Computed values

[DFT-r2SCAN] tavorite-type FeHO5S [C2/c, monoclinic]: calculated density = 3.30 g cm⁻³, energy relative to competing phases = -9 meV/atom, cohesive energy per atom = 4.47 eV atom⁻¹
[DFT-r2SCAN] LuMgPb [P-62m, hexagonal], non-spin-polarized: calculated bandgap = 0.00 eV
[DFT-r2SCAN] Ag3C6CdN6Rb [P312, trigonal]: calculated Eg (direct) = 2.90 eV
[DFT-r2SCAN] AsCdSbSr [Pnma, orthorhombic]: net magnetic moment μ = 0.00 μB/atom
[DFT-HSE06] orthorhombic O5TiY2 [Pnma, orthorhombic]: calculated Eg (direct) = 5.40 eV, calculated density = 4.76 g cm⁻³, energy relative to competing phases = -29 meV/atom
[r2SCAN+D4] O4SiZr [R-3m, rhombohedral]: volume per atom = 19.5 Å3/atom [lab value: O4SiZr (I41/amd): volume = 10.86 Å³/atom (diffraction)]
[r2SCAN+D4] defect chalcopyrite ZnGa2S4 [I-4]: volume per atom = 20.6 Å3/atom
[DFT-HSE06] Ca3YSb3 [R3c]: calculated bandgap = 0.68 eV
[PBEsol+DMFT at 600 K, paramagnetic] Li2MnO2 [P-3m1, trigonal], double counting: following, kelvin: 600: DMFT band gap in the paramagnetic phase = 4.9 eV, largest persistent on-site moment along one axis in the paramagnetic DMFT solution = 4.9 μ_B, maximum instantaneous local moment along a single axis (DMFT) = 4.87 μ_B
[r2SCAN+D3] Ti2PTe2 [R-3m]: calculated density = 5.81 g cm⁻³, energy relative to competing phases = -9 meV/atom, total density of states (TDOS) at EF = 0.40 per eV per atom
[DFT-PBE] As2Mg4O9 [P-4m2, tetragonal]: calculated bandgap = 1.86 eV
[r2SCAN+U] Fe2Li7O9 [P1, triclinic]: volume per atom = 8.2 Å3/atom
[DFT-r2SCAN] BaMgO4Th [Cmc2_1, orthorhombic]: volume per atom = 16.4 Å3/atom
[DFT-r2SCAN] chalcopyrite P2SnZn [I-42d, tetragonal]: net magnetic moment μ = 0.00 μB/atom
[DFT-PBE] La5Sn4 [P6_3/mcm, hexagonal]: net magnetic moment μ = 0.00 μB/atom
[DFT-r2SCAN] Au3Cu [Pm-3m, cubic]: volume per atom = 16.2 Å3/atom [lab value: volume = 15.58 Å³/atom (diffraction)]
[DFT-r2SCAN] LiTlF4 [Cmmm]: E_f = -2.37 eV atom⁻¹
[DFT-r2SCAN] Br5FK2V2 [P2_1, monoclinic]: E_f = -1.81 eV atom⁻¹
[DFT-r2SCAN] Al3Os4Re [Im-3m, cubic]: modulus of elasticity in shear = 143 GPa, Young modulus = 369 GPa
[DFT-HSE06] double perovskite O6ScSr2Ta [P2_1/c, monoclinic]: E_f = -3.32 eV atom⁻¹
[DFT-r2SCAN] LiMn2S4Y [P2/m, monoclinic]: maximum local magnetic moment = 4.39 μ_B, volume magnetization μ0M = 0.00 T, E(lowest non-FM order) − E(FM) = -15.9 meV per magnetic atom
[HSEsol] K2LiLuP2 [Ibam, orthorhombic]: volume per atom = 26.3 Å3/atom
[r2SCAN+U] F12NiPd3Rb4 [R-3m, rhombohedral]: calculated density = 5.16 g cm⁻³
[DFT-r2SCAN] scheelite-type CaO4W: calculated density = 6.14 g cm⁻³, energy relative to competing phases = -130 meV/atom, cohesive energy per atom = 6.43 eV atom⁻¹ [lab value: density = 6.1 g/cm³ (scheelite, synthetic)]